Simulation summary

## C40 vanadium disilicide (P6222, #180)
r²SCAN results
volume: 12 Å³/atom
measured: volume = 12.82 Å³/atom (diffraction)